DFT results

Q: What does MACE-MPA-0 (machine-learned potential) give for Al1 As3 In3 P1 (Pm, monoclinic) (at 6 GPa)?
A: The V/N is 25.0 A^3/atom.

Q: What does DFT-r2SCAN give for AuCu3Sb4 (P2/m)?
A: The D(E) averaged from about 0.2 eV below to about 0.2 eV above EF is 0.402 states/eV per atom.

Task: estimate the DFT-PBEsol result for PbCdSTe (Pmm2).
Answer: crystallographic density Dx 7.494 g/cm³, mean NN distance 2.937 Å, lattice parameter a 4.161 Å, lattice parameter b 6.136 Å, lattice parameter c 4.160 Å and Cd-site bond length averaged over the 6 nearest neighbours 2.984 Å

Q: What does TASK give for Cl1 N1 Pb1 Zn1 (P3m1, trigonal) (-1.5% biaxial strain in the (0001) plane) (remark: doubtful)?
A: The CBM effective mass is 0.36 m0.

Task: estimate the DFT-PBEsol result for In2Ga2AlAs5 (Imm2) (+2.4% biaxial strain in the (001) plane) (remark: doubtful: the gap is so narrow that the bands may be crossed or inverted).
Answer: computed Eg^dir 0.086 eV

Q: What does r2SCAN+rVV10 give for antifluorite Mg2Ge (at 0.5 GPa)?
A: The CBM effective mass is 0.24 m0.
Measurements on Mg2Ge (Fm-3m) at ambient pressure find an electron mass of 0.18 m_e (density-of-states).

Task: estimate the DFT-PBEsol result for a free-standing 2D crystal of Cl1 P1 W1.
Answer: mean NN distance 2.453 Å, thickness d from the bottommost to the topmost atom 3.351 Å, lattice parameter a 3.114 Å and Cl-site bond length averaged over the 3 nearest neighbours 2.470 Å

Task: estimate the DFT-PBE result for B1 RbCl.
Answer: crystallographic density Dx 2.671 g/cm³, mean NN distance 3.350 Å, lattice parameter a 6.699 Å and Rb-site bond length averaged over the 6 nearest neighbours 3.350 Å
In the lab, it shows a density of 2.76 g/cm³ (cubic, 298 K) and a = 6.58 Å.

Task: estimate the DFT (LDA) result for Cu2 Ge1 Te4 Zn1 (I-4, tetragonal) (+1.6% biaxial strain in the (001) plane).
Answer: V/N 26.6 A^3/atom

Task: estimate the DFT-PBE result for Mo2 Ni1 Pt1 (P2/m, monoclinic).
Answer: D(E) averaged from about 0.2 eV below to about 0.2 eV above EF 1.048 states/eV per atom and Fermi-surface average of vF 4.407 10⁵ m/s

Task: estimate the DFT-PBE result for Fe1 Ga3 Y1 (P4/mmm, tetragonal).
Answer: lattice parameter a 6.373 Å and lattice parameter c 6.342 Å

Q: What does HSE06@PBE give for a sheet of HfSn3S8 (+2% biaxial strain in its plane)?
A: The E_vac − E_VBM is 7.44 eV.

Q: What does DFT-PBEsol give for Ge2 O6 Ti1 (C222, orthorhombic) (at 2.5 GPa)?
A: The computed Eg^dir is 4.270 eV.

Task: estimate the DFT-r2SCAN result for pyrite-type RuS2 (-4.5% uniaxial strain along [111]).
Answer: CBM effective mass 0.35 m0

Q: What does PW91 give for Hf1 O6 Sr2 Zr1 (P4/mmm, tetragonal) (remark: doubtful)?
A: The directionally averaged hole effective mass (harmonic mean) is 1.270 m0.

Q: What does DFT-PBE give for 2H-CuGaO2 (P6_3/mmc, hexagonal)?
A: The V/N is 11.4 A^3/atom.
As measured, CuGaO2 (R-3m) has a volume of 11.32 Å³/atom (diffraction).

Task: estimate the DFT-PBE result for GaTaO4 (Cmc21) (+2% biaxial strain in the (010) plane, other dimensions held).
Answer: mean NN distance 1.917 Å, min. Ga–1NN distance 1.882 Å and d_max from Ga to its first coordination shell 2.083 Å

Q: What does DFT-PBE give for Sn3SiO8 (C2/m) (on the lattice of Ge3SiO8)?
A: The static dielectric constant is 12.0.

Task: estimate the SevenNet-l3i5 (machine-learned potential) result for ordered AlP0.75As0.25 (Amm2, orthorhombic).
Answer: V/N 21.4 A^3/atom

Q: What does revPBE+SOC give for Mo1 S4 Ta1 (P-6m2, hexagonal) (+1% biaxial strain in the (0001) plane, other dimensions held)?
A: The D(E) averaged from about 0.2 eV below to about 0.2 eV above EF is 0.377 states/eV per atom.

Task: estimate the PET-MAD-S 1.6 (machine-learned potential) result for Na7 Pt4 Sb1 (R3, rhombohedral) (remark: without LO-TO splitting).
Answer: highest optical phonon frequency at Γ 235 cm⁻¹

Q: What does r2SCAN+D3(BJ) give for paraelectric SbSI (Pnma) (-1.2% uniaxial strain along [010])?
A: The V/N is 30.0 A^3/atom.
Measurements on unstrained SbSI (Pnma) find a volume of 29.73 Å³/atom (diffraction).

Q: What does DFT-PBE give for Ga3AsSb2 (I-4m2)?
A: The V/N is 27.9 A^3/atom.

Q: What does PET-MAD-S 1.6 (machine-learned potential) give for zinc-blende CdTe (F-43m, cubic)?
A: The longitudinal sound velocity vl (polycrystalline) is 2.949 km s⁻¹, the isotropic aggregate VS is 1.276 km s⁻¹ and the elastic Debye temperature θD is 130.9 K.
In experiments on it, the longitudinal speed of sound is 3.4 km/s (zincblende, 300 K), the transverse speed of sound is 1.7 km/s (zincblende, 300 K) and the Debye temperature is 160.8 K (from elastic constants, limit T to 0 K).

Q: What does DFT-r2SCAN give for N3 Sc2 Y1 (I4/mmm, tetragonal) (+2.4% biaxial strain in the (001) plane, other dimensions held)?
A: The energy difference ΔE with respect to the unstrained lattice is 18.44 meV atom⁻¹ and the average in-plane normal stress (+ tensile, − compressive) is 9.583 GPa.

Q: What does HSE06@PBE give for cubic Na3PS4?
A: The computed Eg^dir is 3.342 eV.
In the lab, Na3PS4 (P-421c) shows a band gap of 4.05 eV (powder, UV-vis diffuse reflectance).

Task: estimate the RPBE result for ordered Cs0.5Rb0.5Cl (P4/mmm, tetragonal) (+2% biaxial strain in the (001) plane) (remark: doubtful).
Answer: directionally averaged hole effective mass (harmonic mean) 1.832 m0

Task: estimate the DFT-PBE result for Ru4PtCu4Al3 (Cm) (-1% biaxial strain in the (001) plane).
Answer: V/N 13.4 A^3/atom

Task: estimate the PET-OMat-S (machine-learned potential) result for Ca1 Ho1 Pd2 (Fm-3m, cubic) (remark: not the ground state).
Answer: V/N 21.5 A^3/atom

Task: estimate the DFT-PBEsol result for O10 Sb1 Ta3 (P4mm, tetragonal) (at 6 GPa).
Answer: V/N 17.9 A^3/atom

Q: What does CHGNet 0.3.0 (machine-learned potential) give for Hf1 Nb1 O8 V2 (P2/m, monoclinic)?
A: The lowest q = 0 optical phonon frequency ν_opt (minus sign if imaginary) is -529.6 cm⁻¹.

Task: estimate the rev-vdW-DF2 result for TaNbO4 (Pmmm) (+0.5% uniaxial strain along [010]).
Answer: D(E) averaged from about 0.4 eV below to about 0.4 eV above EF 0.410 states/eV per atom